Calculations on InGaAsSb (P3m1) with r2SCAN meta-GGA yield an atomic volume of 28.7 A^3/atom.
Calculations on Ge2 Nb1 Si6 Ti2 Zr1 (C222, no. 21) (under biaxial strain of -1.6% in the (010) plane) with r2SCAN meta-GGA yield an atomic volume of 14.8 A^3/atom.
Calculations on intermetallic MnCoPt4Al2 (R-3m, no. 166) with PET-OMat-S (machine-learned potential) yield an atomic volume of 14.5 A^3/atom.
With PET-OMat-S (machine-learned potential), we obtain for NiPtF6 (nickel platinum fluoride) (R-3, no. 148) an atomic volume of 12.8 A^3/atom. In the lab, NiPtF6 (R-3) shows a volume of 12.00 Å³/atom (diffraction).
Calculations on CdHgTe2 (cadmium mercury telluride) (P3m1, no. 156) (-3% axial strain in the [11-20] direction) with DFT-LDA yield an atomic volume of 33.1 A^3/atom.
Calculations on 1T-PtS2 (P-3m1, no. 164) (under biaxial strain of -3.6% in the (0001) plane) with DFT-LDA (remark: doubtful: it relaxed to a cell whose proportions differ from the given one's by over 8%) yield an atomic volume of 16.6 A^3/atom. In the lab, unstrained PtS2 (P-3m1) shows a volume of 18.26 Å³/atom (diffraction).
With PET-MAD-S 1.6 (machine-learned potential), we obtain for InLiO (P4/mmm) an atomic volume of 13.2 A^3/atom.
With PET-MAD-S 1.6 (machine-learned potential), we obtain for intermetallic RuCu3Al8 (C222, no. 21) (under biaxial strain of -1% in the (010) plane) an atomic volume of 14.7 A^3/atom.
Calculations on HfTiN2 (hafnium titanium nitride) (P-6m2, no. 187) (+1% axial strain in the [1-100] direction) with GGA-PBEsol yield an atomic volume of 10.4 A^3/atom.
Calculations on NbTi2Si6 (C222) (+1.5% uniaxial strain along [010]) with PET-OMAD-S (machine-learned potential) yield an atomic volume of 14.1 A^3/atom.
Calculations on Fe2Ga3Al3 (P2/m) with GGA-PBE yield an atomic volume of 16.0 A^3/atom.
Calculations on cubic Na3SbS4 with AM05 yield an atomic volume of 23.4 A^3/atom. When Na3SbS4 (P-421c) is measured, the volume is 23.39 Å³/atom (diffraction).
Calculations on AlTaO4 (Cmc21) (+1.5% biaxial strain in the (001) plane) with r2SCAN meta-GGA yield an atomic volume of 12.0 A^3/atom. Measurements on unstrained AlTaO4 (C2/m) find a volume of 11.73 Å³/atom (diffraction).
Calculations on HgZnS2 (mercury zinc sulfide) (P3m1, no. 156) with Stillinger-Weber (force field) yield an atomic volume of 22.3 A^3/atom.
With GGA-PBEsol, we obtain for Co2SeS (P-6m2) an atomic volume of 12.9 A^3/atom.
With LAK, we obtain for layered perovskite Sr2MoO4 (I4/mmm) (at 4 GPa) an atomic volume of 14.1 A^3/atom.
With SevenNet-0 (machine-learned potential), we obtain for Pb2HfNbO6 (P4/mmm) (-3% uniaxial strain along [100]) an atomic volume of 13.9 A^3/atom.
With GGA-PBE, we obtain for BaSnHf2O6 (barium tin hafnium oxide) (Amm2, no. 38) (+0.5% axial strain in the [100] direction) an atomic volume of 14.9 A^3/atom.
With rigid-ion Morse (force field), we obtain for BaSr2Sn3O9 (barium strontium tin oxide) (P4/mmm, no. 123) (+1.6% axial strain in the [110] direction) an atomic volume of 13.8 A^3/atom.
Calculations on CaF2 (calcium fluoride) (Fm-3m, no. 225) with DFT-LDA yield an atomic volume of 12.7 A^3/atom. Measurements on it find a volume of 13.50 Å³/atom (100 K, diffraction).
With GGA-PBEsol, we obtain for AgCuS (silver copper sulfide) (Cmcm, no. 63) (external pressure of 10 GPa) an atomic volume of 14.1 A^3/atom. Experiment gives AgCuS (Cmcm) at ambient pressure a volume of 18.00 Å³/atom (diffraction).
Calculations on intermetallic PdAuSn8 (C222, no. 21) with revPBE yield an atomic volume of 26.5 A^3/atom.
With MACE-MPA-0 (machine-learned potential), we obtain for Zr2NbSnTe8 (zirconium niobium tin telluride) (P2/m, no. 10) (remark: doubtful: it relaxed to a cell whose proportions differ from the given one's by over 8%) an atomic volume of 33.3 A^3/atom.
With GGA-PBE, we obtain for As1 Nb1 P1 Ta1 (Pmm2, no. 25) an atomic volume of 16.8 A^3/atom.
Calculations on rutile (TiO2) with GGA-PBE yield an atomic volume of 10.7 A^3/atom. When TiO2 (P42/mnm) is measured, the volume is 10.38 Å³/atom (diffraction).
Calculations on Mo with GGA-PBE yield an atomic volume of 15.8 A^3/atom. Experiment gives it a volume of 15.59 Å³/atom (diffraction).
Calculations on GaAl2N3 (gallium aluminum nitride) (P3m1, no. 156) (under biaxial strain of +1% in the (0001) plane) with PBE+D3(BJ) yield an atomic volume of 11.2 A^3/atom.
Calculations on Ga1 O4 P1 (C222_1, no. 20) with MACE-MPA-0 (machine-learned potential) yield an atomic volume of 15.5 A^3/atom. As measured, Ga1 O4 P1 (C2221) has a volume of 13.89 Å³/atom (diffraction).
With r2SCAN meta-GGA, we obtain for InAg3O2 (indium silver oxide) (Cmme, no. 67) an atomic volume of 18.5 A^3/atom.
With SCAN, we obtain for rock-salt NbC an atomic volume of 11.4 A^3/atom. When it is measured, the volume is 11.16 Å³/atom (diffraction).
With Stillinger-Weber (force field), we obtain for Cd3 S2 Se1 (P3m1, no. 156) (under biaxial strain of -3% in the (10-10) plane) an atomic volume of 24.7 A^3/atom.
Calculations on PdCuSn8 (C222) with AM05 yield an atomic volume of 23.4 A^3/atom.